SiH3F2NOS in P-1, pressurized to 0.5 GPa by r2SCAN+D3(BJ) (remark: doubtful) → hole effective mass (harmonic mean over directions) 3.261 m0
Sc4RuFe in I422, at 4 GPa by PET-OMat-S (machine-learned potential) → B0 98 GPa
Mn3Pt4Cu in P4/mmm by PBEsol+DMFT (remark: not the ground state) → largest screened d-shell local moment in the paramagnetic phase 3.877 μ_B, maximum short-time (τ = 0) d-shell moment 3.990 μ_B
Ba2UCuO6 in Fm-3m by r2SCAN meta-GGA (remark: doubtful: the cell is unstable against strain in DFT) → elastic tensor component C11 -591.2 GPa, elastic tensor component C12 472.9 GPa, elastic tensor component C44 52.62 GPa
TaGe2 (tantalum digermanide) in Pnma, +1.5% strain applied along the [100] axis by r2SCAN+SOC → density of states within about 0.4 eV of the Fermi energy 0.422 states/eV per atom
Nb11Ru in Immm by DFT (PBEsol) → cell volume per atom 17.0 A^3/atom
In2ZnSiO4 in C2/m by r2SCAN meta-GGA → optical reflectivity at a wavelength of 589 nm 37.99 %, optical constant n at 589 nm 3.195, 589 nm extinction coefficient 1.736, optical constant n at 193 nm 1.575, 193 nm extinction coefficient 0.938
Cr2CdC in R3m by r2SCAN meta-GGA → density of states within about 0.2 eV of the Fermi energy 0.521 states/eV per atom, Fermi-surface average of vF 2.627 10⁵ m/s, degree of spin polarisation around EF -0.78 %, Voigt–Reuss–Hill shear modulus 63.89 GPa, isotropic Young's modulus in the Voigt–Reuss–Hill (VRH) scheme 163.2 GPa, elastic tensor component C11 224.1 GPa
CH6N4O4 in P21/c, pressurized to 4 GPa by rVV10 (remark: doubtful) → electron effective mass 3.93 m0
MnP-type tungsten phosphide in Pnma, under +3.6% shear between [001] and [100] by vdW-DF-cx → calculated band gap Eg 0.00 eV; vs measured: unstrained WP (Pnma): band gap 0 eV (a metal, no gap)
2H-copper aluminum oxide, under biaxial strain of +1.5% in the (10-10) plane, other dimensions fixed by r2SCAN+D4 → electron effective mass 0.68 m0
Pb4SrTe5 in R-3m by PET-MAD-S 1.6 (machine-learned potential) → cell volume per atom 35.5 A^3/atom